We ran PBEsol on trigonal BeCaPH (P3m1) and found that its lowest zone-center optical phonon frequency (negative if imaginary) is 228.7 cm⁻¹, its direction-averaged optical dielectric constant is 9.168 and its long-wavelength refractive index n_∞ averaged over polarisation directions is 3.028.
We ran PET-OMat-S (machine-learned potential) on La3Ru2Pb3 (C2/m) and found that its ΔE_f is -0.41 eV atom⁻¹.
We ran r²SCAN on orthorhombic GaNb (Pnma) and found that its volumetric mass density is 8.162 g/cc, its average distance from each atom to its closest neighbor is 2.561 angstrom, its cell parameter a is 6.739 angstrom, its unit cell dimension b is 3.741 angstrom, its c is 5.249 angstrom and its avg. NN distance at the Ga site (2 neighbors) is 2.472 angstrom.
When Ge5C7 (Cm) (-1.2% biaxial strain in the (001) plane) is calculated with r²SCAN (remark: doubtful), the energy difference ΔE with respect to the unstrained lattice is 3.623 meV/atom.
We ran MACE-MPA-0 (machine-learned potential) on monoclinic SnTa₂O₆ (C2/m) and found that its bulk modulus B is 106 GPa.
We ran HSE06+D3 on monoclinic C₆H₄BrNO₃ (P2₁/c) (P = 1 GPa) and found that its volume is 11.3 Å³/atom. Experimentally, C6H4BrNO3 (P21/c) at ambient pressure has a volume of 12.58 Å³/atom (293 K, diffraction).
We ran r²SCAN on monoclinic LiRbH₂Br₂Cl₂ (C2) and found that its volume is 25.5 Å³/atom.
When K3AlF6 (Fm-3m) (-1% biaxial strain in the (001) plane) is calculated with GW (G0W0@r²SCAN), the calculated band gap is 10.66 eV.
We ran PBEsol on tetragonal ZnLi₃Co₈Ge₄ (I4/mmm) and found that its C33 is 187.1 GPa, its C44 is 102.9 GPa, its Poisson's ratio (Voigt–Reuss–Hill average) is 0.244, its longitudinal wave velocity of the polycrystalline aggregate is 5.642 km/s, its shear sound speed (polycrystalline) is 3.283 km/s and its Debye temperature from elastic wave velocities is 486.3 K.
We ran r²SCAN on Ca4Au2O (P21/m) and found that its ΔE_f is -1.33 eV atom⁻¹.
We ran MACE-MPA-0 (machine-learned potential) on monoclinic KCs₂HTe₂O₈ (C2/m) and found that its ΔE_f is -1.43 eV atom⁻¹.
We ran HSE06 on rhombohedral Ti₂GaCuO₆ (R3) and found that its calculated band gap is 2.11 eV.